Simulation summary

As2Ba3P [P-62m] was studied in r2SCAN+rVV10, where its net spin moment equals 0.00 μB per atom.
the (010) BeO3Sr2 surface [Cmce] was studied in r²SCAN, where its ionisation energy equals 3.15 eV.
hexagonal Ge2Sb2Te5 [P-3m1] was studied in r2SCAN+D4, where its volume equals 30.1 Å3/atom.
C2ScTa [I41/amd] was studied in r²SCAN, where its net spin moment equals 0.00 μB per atom.
Sr3Pd3Ga2 [Pnma] was studied in r²SCAN, where its shear modulus equals 20 GPa and its Young's modulus E equals 52 GPa.
Sr2CdTeO6 [C2/m] was studied in G0W0 with spin-orbit coupling, where its theoretical bandgap energy equals 4.06 eV. In experiments on Sr2CdTeO6 (P21/c), the band gap is 3.8 eV (powder, diffuse reflectance).
Within r²SCAN, AlMo2O6 [P42/mnm] (no spin) is found to have an E_f of -2.42 eV atom⁻¹.
Within r²SCAN, the (211) CoSc2 surface [I4/mcm] is found to have a workfunction of 2.96 eV.
Within r²SCAN, the (10-13) surface of MnPtAl [P63/mmc] is found to have a workfunction of 4.30 eV.
CuHgTe2 [I-42d] was studied in HSE06, where its theoretical bandgap energy equals 0.00 eV.
Within r²SCAN, the (21-32) BrCl2Na3 surface [P-3m1] is found to have a surface energy σ of 0.29 J m-2.
the (102) Al3SiTh2 surface [Pmm2] was studied in r²SCAN, where its surface energy σ equals 1.15 J m-2.